Simulation summary

Tb(OH)2Cl (space group P21/m); DFT-r2SCAN (remark: without LO-TO splitting); maximum zone-center phonon frequency (no LO-TO splitting): 3726 cm^-1
Ag3Ga2AlSe6 (space group I-4); DFT-r2SCAN; vibrational free energy at 50 K: 26 meV atom⁻¹; vibrational free energy at 100 K: 20 meV atom⁻¹; vibrational free energy at 200 K: -6 meV atom⁻¹; vibrational free energy at 298 K: -42 meV atom⁻¹; vibrational free energy at 600 K: -196 meV atom⁻¹; vibrational free energy at 1000 K: -460 meV atom⁻¹
BaSb2 (space group P21/m); r2SCAN+SOC (remark: The undoped crystal's own electrons and holes change the coefficient by 10 μV/K or more up to 10²⁰ per cm³ at 300 K, up to 10²⁰ at 600 K and up to 10²⁰ at 900 K, and the second set's often at heavier doping and lower temperature too. Those values, of which some even have their sign reversed, hang on the overlap, and on giving electrons and holes the same relaxation time. r2SCAN can close a real gap. HSE06 gives these bands no gap); intrinsic S at T = 300 K (DOS scattering model): 21 μV K⁻¹; intrinsic S at T = 600 K (DOS scattering model): 27 μV K⁻¹; intrinsic S at T = 900 K (DOS scattering model): 25 μV K⁻¹
ThCo (space group Cmcm); DFT-r2SCAN; root mean square electron velocity on the Fermi surface: 0.59 ×10⁶ m/s; logarithmic average phonon frequency ω_log: 9.6 meV; α²F(ω)/ω-weighted RMS phonon energy: 12 meV; product λ⟨ω²⟩ of electron-phonon coupling strength and mean-square phonon energy: 66 meV²; energy below which phonons contribute 50% of the EPC constant λ: 10 meV; maximum phonon energy: 22 meV
rock-salt CdSe, conduction electrons; r2SCAN+SOC (remark: The undoped crystal's own electrons and holes change the coefficient by 10 μV/K or more up to 10¹⁹ per cm³ at 300 K, up to 10²⁰ at 600 K and up to 10²⁰ at 900 K, and the second set's often at heavier doping and lower temperature too. Those values, of which some even have their sign reversed, hang on the overlap, and on giving electrons and holes the same relaxation time. r2SCAN can close a real gap. HSE06 gives these bands a gap of 0.27 eV); S at carrier concentration 1e+18 cm⁻³ and T = 300 K: 22 μV K⁻¹; S at carrier concentration 1e+19 cm⁻³ and T = 300 K: -2 μV K⁻¹; S at carrier concentration 1e+20 cm⁻³ and T = 300 K: -56 μV K⁻¹
Th3P4-type La3Te4; r2SCAN+rVV10; mean atomic volume: 32.2 Å³ per atom; vs lab value: volume 31.79 Å³/atom (diffraction)
Co3Sn2S2 (space group R-3m); DFT-r2SCAN; E_f: -0.29 eV/atom
KPrP4O12 (space group P21); DFT-r2SCAN; maximum squared thickness-shear coupling factor: 1.3 %; maximum effective transverse piezoelectric coefficient e31,f: 0.22 C m⁻²; (e31,f²/ε)_max: 0.81 GPa
Ba3NiTa2O9 (space group P-3m1); r2SCAN+U; isochoric specific heat capacity (298 K): 0.311 kJ/(kg K)
SrAgBiSe3 (space group P21/m); r2SCAN+rVV10; avg. on-site spring constant k of Ag: 54 N/m; avg. on-site spring constant k of Sr: 56 N/m; avg. on-site spring constant k of Bi: 83 N/m; avg. on-site spring constant k of Se: 75 N/m
NiGe(BO3)2 (space group R-3), at 300 K; r2SCAN+U; lattice thermal conductivity along the a axis within a single 100 nm grain: 14 W/m-K; b-axis κph within one 100 nm crystallite: 14 W/m-K; single-grain lattice thermal conductivity κl (c axis, 100 nm grain): 9.3 W/m-K
ordered InSb0.5P0.5 (space group I-42d); r2SCAN+rVV10 and r2SCAN (remark: signs depend on the cell's orientation); e14: 0.07 C m⁻²; e36: 0.09 C m⁻²
Li6CuB4O10 (space group P-1), at 300 K; DFT-r2SCAN; v_median of heat carriers along the axis of smallest κ: 1.7 km s⁻¹; median relaxation time τ of the heat carriers in the most thermally resistive direction: 2.9 ps
TiMoTe3F (space group P3m1); r2SCAN+rVV10; rms vibrational amplitude of titanium in the c direction at 298 K: 0.102 Å; rms vibrational amplitude of titanium in a direction perpendicular to c at 298 K: 0.104 Å; rms vibrational amplitude of molybdenum in the c direction at 298 K: 0.069 Å; rms vibrational amplitude of molybdenum in a direction perpendicular to c at 298 K: 0.078 Å; rms vibrational amplitude of tellurium in the c direction at 298 K: 0.085 Å; rms vibrational amplitude of tellurium in a direction perpendicular to c at 298 K: 0.088 Å
Cu3P11 (space group Cm); DFT-r2SCAN (remark: signs depend on the cell's orientation); Pockels tensor component r53: 0.29 pm/V; Pockels tensor component r13: 0.25 pm/V; Pockels tensor component r31: 0.14 pm/V; Pockels tensor component r51: 0.01 pm/V
βI-Li2CoSiO4; r2SCAN+U and HSE06; elastic constant C44: 50.5 GPa; elastic constant C55: 42.0 GPa; elastic constant C66: 47.8 GPa